## C₉Fe₃O₉Te₂ [P-1], at p = 1 GPa
r²SCAN+rVV10+SOC results
remark: doubtful
harmonic average of the effective mass of holes over crystal directions: 5.983 m0

## Co-Pd-Pt-Ni compound CoPd₂PtNi₄ [P4/mmm]
SevenNet-l3i5 (machine-learned potential) results
formation energy per atom: 0.02 eV/atom

## Zr-Ga compound ZrGa₁₂ [Fm-3m]
HISS results
density of states within about 0.4 eV of the Fermi energy: 0.309 states/eV per atom

## Co₂GeNi₂Si [P4mm]
SevenNet-l3i5 (machine-learned potential) results
G_Hill: 46.80 GPa
isotropic Young's modulus in the Voigt–Reuss–Hill (VRH) scheme: 130.1 GPa
c11: 225.7 GPa
c12: 209.4 GPa
c13: 143.2 GPa
c33: 339.2 GPa

## COS [R3m], +2% biaxial strain in the (10-10) plane, other dimensions held
TASK results
remark: doubtful
harmonic average of the effective mass of holes over crystal directions: 5.361 m0

## Cs₃HO₄S [P-43m], keeping the Cs₃SO₄F lattice
MN12-SX results
calculated energy gap: 2.50 eV

## F₂FeO₈P₂V [P-1]
GAM results
mean atomic volume: 12.2 Å^3/atom

## gadolinium orthogallate (GdGaO₃) [Pm-3m]
BLYP+U+SOC results
harmonic average of the effective mass of holes over crystal directions: 0.755 m0
largest on-site spin moment: 6.808 Bohr magnetons
maximum magnitude of the site-projected orbital moment: 0.009 Bohr magnetons

## GeMgSe₂ [Cmc2₁]
r²SCAN results
remark: doubtful: it relaxed to a cell whose proportions differ from the given one's by over 8%
conduction-band effective mass: 0.32 m0

## Ti6AuIn [Pm-3], at 1.5 GPa
rev-vdW-DF2 results
mean atomic volume: 16.8 Å^3/atom

## Rb2ZrI3Br3 [R-3m], at 1 GPa
PBEsol results
mean atomic volume: 35.5 Å^3/atom

## Cs2NaYbCl6 [Fm-3m]
TASK results
remark: doubtful
harmonic average of the effective mass of holes over crystal directions: 2.157 m0

## C₂N₂NbZr₃ [R-3m]
r²SCAN results
lattice parameter a: 3.248 Å
unit-cell edge length c: 31.80 Å
mass density: 7.179 g cm⁻³
mean nearest-neighbor separation: 2.280 Å

## Pt2NiAgCo8 [P2/m]
BEEF-vdW results
magnetization M: 1.25 μB per atom

## Ir-Al compound IrAl₂ [Fm-3m], -2% strain applied along the [111] axis
r²SCAN-L results
mean atomic volume: 16.6 Å^3/atom

## C₂H₇ClN₄O₅ [P2₁/c]
HSE06+D3(BJ) results
softest optical mode frequency at q = 0 (negative if unstable): 48.61 cm-1

## AsIn₆P₃Sb₂ [P3m1]
r²SCAN results
c44: 24.11 GPa
ν (Hill average): 0.291
empirically predicted hardness HV: 4.091 GPa
longitudinal sound speed in the polycrystalline material: 4.197 km s⁻¹
vt (polycrystal): 2.280 km s⁻¹
Debye temperature from elastic wave velocities: 245.9 K

## rubidium perrhenate (RbReO₄) [I4₁/a], (100) in-plane biaxial strain of +3%
r²SCAN results
mean atomic volume: 19.3 Å^3/atom

## C₃CrSiTi [P3m1]
PBEsol+SOC results
density of states within about 0.2 eV of the Fermi energy: 0.397 states/eV per atom
largest on-site spin moment: 1.717 Bohr magnetons
maximum magnitude of the site-projected orbital moment: 0.014 Bohr magnetons

## molybdenum vanadium rhenium sulfide Mo₂VReS₈ [Imm2], (010) in-plane biaxial strain of +2.4%
r²SCAN+D3(BJ) results
E_strain: 17.00 meV/atom
mean in-plane stress σ∥ (positive = tensile): 6.353 GPa

## Ge₂O₇Sr₃ [I4/mmm], +3% strain applied along the [110] axis
r²SCAN results
mean atomic volume: 12.4 Å^3/atom

## 4Hb-TaS2 [P63/mmc], +1.5% biaxial strain in the (0001) plane
r²SCAN+D3(BJ) results
density of states within about 0.4 eV of the Fermi energy: 0.530 states/eV per atom
E_strain: 6.619 meV/atom
mean in-plane stress σ∥ (positive = tensile): 3.606 GPa

## CdZnS2 [P-4m2], +1.6% biaxial strain in the (110) plane, other dimensions held
Stillinger-Weber (force field) results
E_strain: 5.254 meV/atom
mean in-plane stress σ∥ (positive = tensile): 2.280 GPa

## strontium titanium hydride SrTiH₄ [R-3m]
PET-MAD-S 1.6 (machine-learned potential) results
formation energy per atom: -0.35 eV/atom

## palladium lead antimonide Pd₇PbSb₂ [Fmmm]
r²SCAN-L results
formation energy per atom: -0.33 eV/atom

## strontium aluminum selenide Sr₂Al₂Se₅ [Ima2]
r²SCAN results
mean atomic volume: 26.5 Å^3/atom

## beryllium mercury lead selenide BeHgPbSe₄ [I-4]
PBEsol+D3(BJ) results
mean atomic volume: 24.9 Å^3/atom

## GeHf₃Si₂Ti₃ [P-62m]
r²SCAN results
formation energy per atom: -0.77 eV/atom

## AlAs₂Ga₂P [Imm2]
PBEsol results
K0: 75 GPa

## cobalt titanium vanadium oxide CoTi₂VO₆ [R3]
PBE+U results
magnetization M: 0.00 μB per atom

## IrGe [P21/c]
r²SCAN results
mean atomic volume: 15.1 Å^3/atom
expt.: IrGe (Pnma): volume 15.37 Å³/atom (diffraction)

## La4AlSiNO8 [P21/c]
PBEsol results
softest optical mode frequency at q = 0 (negative if unstable): 65.17 cm-1
mean electronic dielectric constant ε∞: 4.062
n∞ (orientational average): 2.015